Computed values

| compound | space group | case | method | remark | result | lab value |
|---|---|---|---|---|---|---|
| Pt3CoNi8 | Pmmm | - | DFT-r2SCAN | - | density of states within about 0.4 eV of the Fermi level 1.064 states/eV per atom; spin polarisation near the Fermi level -70.16 %; largest spin moment on one atom 2.045 μB | - |
| Pt4Ni2CuAgAl8 | Imm2 | +2% biaxial strain in the (001) plane | PET-OMat-S (machine-learned potential) | - | energy relative to the unstrained cell 4.451 meV/atom; mean in-plane stress, positive in tension 2.596 GPa | - |
| zinc-blende HgSe | F-43m | -1.2% biaxial strain in the (001) plane | DFT-PBEsol | - | volume 28.8 Å³/atom | unstrained HgSe (F-43m): volume 28.07 Å³/atom (diffraction) |
| fcc copper | - | - | optB88-vdW | - | density of states within about 0.2 eV of the Fermi level 0.304 states/eV per atom; mean Fermi velocity 11.02 10⁵ m/s; shear modulus (Hill average) 46.38 GPa; Young's modulus (Hill average) 125.1 GPa; elastic constant C11 171.1 GPa; elastic constant C12 121.3 GPa | shear modulus 46 GPa (fcc), Young's modulus 123 GPa (approximate value), C11 170 GPa (single crystal, 300 K, ultrasonic pulse-echo), C12 121.4 GPa (fcc) |
| HfZrCN | P4/mmm | - | DFT-r2SCAN | - | volume 12.3 Å³/atom | - |
| vacancy-ordered double perovskite cesium hexabromoplatinate | - | - | DFT-r2SCAN | - | volume 35.0 Å³/atom | - |
| Zn6WTeN8 | Pm, No. 6 | uniaxial [001] strain of +2.4% | LAK | - | volume 13.0 Å³/atom | - |
| fergusonite YNbO4 | C2/c | - | DFT-PBE | doubtful: it includes the strain energy of another functional's geometry | energy relative to the P2/c structure -4.86 meV/atom | - |
| niobium disulfide | - | two-dimensional crystal | DFT-r2SCAN | - | density of states within about 0.2 eV of the Fermi level 0.893 states/eV per atom | - |
| ordered Sn0.5Ge0.5Te | Pmn2_1, No. 31 | - | rev-vdW-DF2 | - | longest distance from Ge to its first shell of neighbours 2.837 Å | - |
| Hf3Mo2CrN6 | P3m1, No. 156 | - | DFT-PBE | not the ground state | computed band gap 0.00 eV | - |
| wurtzite AlN | P63mc | +0.75% biaxial strain in the (0001) plane | DFT-PBE | - | computed band gap 3.90 eV | unstrained AlN (wurtzite, P63mc): band gap 5.9 eV (300 K) |
| Y2ZnSe4 | P3m1, No. 156 | external pressure of 1.5 GPa | HSE06@PBE | - | computed band gap 1.23 eV | - |
| ErVC2 | R-3m, No. 166 | - | PBE+U | - | density of states at the Fermi level 0.231 states/eV per atom; mean Fermi velocity 4.571 10⁵ m/s; spin polarisation near the Fermi level -2.26 %; largest spin moment on one atom 2.979 μB | - |
| ordered Mg0.5Cd0.5Te | P-4m2, No. 115 | uniaxial [001] strain of +2.4% | SevenNet-l3i5 (machine-learned potential) | - | volume 35.6 Å³/atom | - |
| C11b NbSi2 | I4/mmm | - | DFT-PBE | - | volume 14.8 Å³/atom | NbSi2 (P6222): volume 14.60 Å³/atom (diffraction) |